Simulation summary

Q: What does DD-PBE0 give for BaPb2GaO4F (I4/mcm)?
A: The calculated minimum vertical band gap is 3.290 eV.

Task: estimate the DFT-PBEsol result for WCo3Si5 (I-4m2) (+1.6% biaxial strain in the (001) plane).
Answer: density of states N(E) averaged over approximately EF ± 0.2 eV 0.282 states/eV per atom, total energy per atom referenced to zero strain 6.268 meV atom⁻¹ and average in-plane normal stress (+ tensile, − compressive) 4.852 GPa

Q: What does r2SCAN+D4 give for SbS (P-3m1) ((0001) in-plane biaxial strain of +1%, no out-of-plane cell relaxation)?
A: The total energy per atom referenced to zero strain is 1.967 meV atom⁻¹ and the average in-plane normal stress (+ tensile, − compressive) is 1.188 GPa.

Task: estimate the DFT-r2SCAN result for Ga5InB2P8 (R3m) (ε_[0001] = -0.8%, uniaxial).
Answer: calculated bandgap energy 0.24 eV

Task: estimate the HISS result for Sc6CSb (R-3) (keeping the Ti6CSb lattice).
Answer: density of states N(E) averaged over approximately EF ± 0.2 eV 0.488 states/eV per atom

Task: estimate the DFT-r2SCAN result for Cu6S5Se (R3m).
Answer: ρ_calc 4.848 g/cm^3, mean NN distance 2.241 Å, cell parameter a 3.653 Å, c-axis length 55.18 Å and mean Cu-site bond distance (CN = 4) 2.260 Å

Q: What does HSE06+D3(BJ) give for C7H4Cl2O (P21) (at 2 GPa)?
A: The calculated bandgap energy is 3.37 eV.

Task: estimate the DFT-PBEsol result for Zn3S2Se (P63mc) (pressurized to 4 GPa).
Answer: lowest optical phonon frequency at Γ (imaginary shown as negative) 35.78 cm⁻¹, direction-averaged optical dielectric constant 6.384 and static refractive index n(0) averaged over directions 2.527

Task: estimate the DFT-r2SCAN result for Ir6NbHf2Sc3 (Cmmm).
Answer: formation energy from the elements -0.94 eV/atom

Task: estimate the BEEF-vdW result for Al3S2 (R-3m).
Answer: cell volume per atom 17.4 A^3/atom

Task: estimate the rVV10 result for GeSi2C2Sn (I-4m2) (remark: doubtful: it includes the strain energy of another functional's geometry).
Answer: formation energy from the elements 0.50 eV/atom

Task: estimate the AFQMC result for SnGa2ZnN4 (Pm).
Answer: cohesion energy 4.123 eV/atom

Task: estimate the mBEEF result for PdGe (F-43m).
Answer: cell volume per atom 21.6 A^3/atom
Experimentally, PdGe (Pnma) has a volume of 15.75 Å³/atom (diffraction).

Q: What does DFT-r2SCAN give for Mo2NbTiO6 (R3) (pressurized to 10 GPa)?
A: The ΔV/V0 is -4.607 %.

Task: estimate the SevenNet-l3i5 (machine-learned potential) result for BaSrCu2Se2F2 (P4mm).
Answer: polycrystalline shear modulus in the Voigt-Reuss-Hill approximation 18.85 GPa, polycrystalline Young's modulus (Hill) 51.06 GPa, single-crystal elastic constant C11 102.2 GPa, single-crystal elastic constant C12 30.47 GPa, single-crystal elastic constant C13 45.51 GPa and single-crystal elastic constant C33 79.54 GPa

Q: What does DFT-HSE06 give for Ni3RuCu3Mo (Aem2)?
A: The calculated bandgap energy is 0.00 eV.

Task: estimate the vdW-DF result for Al4ZnAs4Se (R3m) (remark: doubtful).
Answer: conduction-band effective mass 0.36 m0

Q: What does ωB97X give for AsSe (P21/c) (pressurized to 6 GPa)?
A: The calculated bandgap energy is 5.43 eV.
When AsSe (amorphous) at ambient pressure is measured, the optical gap is 1.55 eV (298 K, photon energy where absorption coefficient is about 8 cm-1, optical transmission).

Q: What does DFT-r2SCAN give for Ti6C5Se (C2/m)?
A: The cell volume per atom is 11.3 A^3/atom.

Task: estimate the DFT-r2SCAN result for LuLi4 (I4/m).
Answer: formation energy from the elements 0.12 eV/atom

Q: What does mBEEF give for YB6 (Pm-3m) (+3% [111] uniaxial strain, lateral dimensions fixed)?
A: The density of states N(E) averaged over approximately EF ± 0.2 eV is 0.120 states/eV per atom, the total energy per atom referenced to zero strain is 5.702 meV atom⁻¹ and the applied uniaxial stress (σ > 0 for tension) is 6.354 GPa.

Q: What does AM05 give for ZnKRbSe (F-43m)?
A: The lowest optical phonon frequency at Γ (imaginary shown as negative) is 37.49 cm⁻¹.

Q: What does WC give for KLaRu2O6 (P4/mmm)?
A: The density of states N(E) averaged over approximately EF ± 0.2 eV is 0.679 states/eV per atom.

Q: What does DFT-HSE06 give for Ti2PSb (P63/mmc) (ε_[11-20] = +1%, uniaxial)?
A: The cell volume per atom is 17.7 A^3/atom.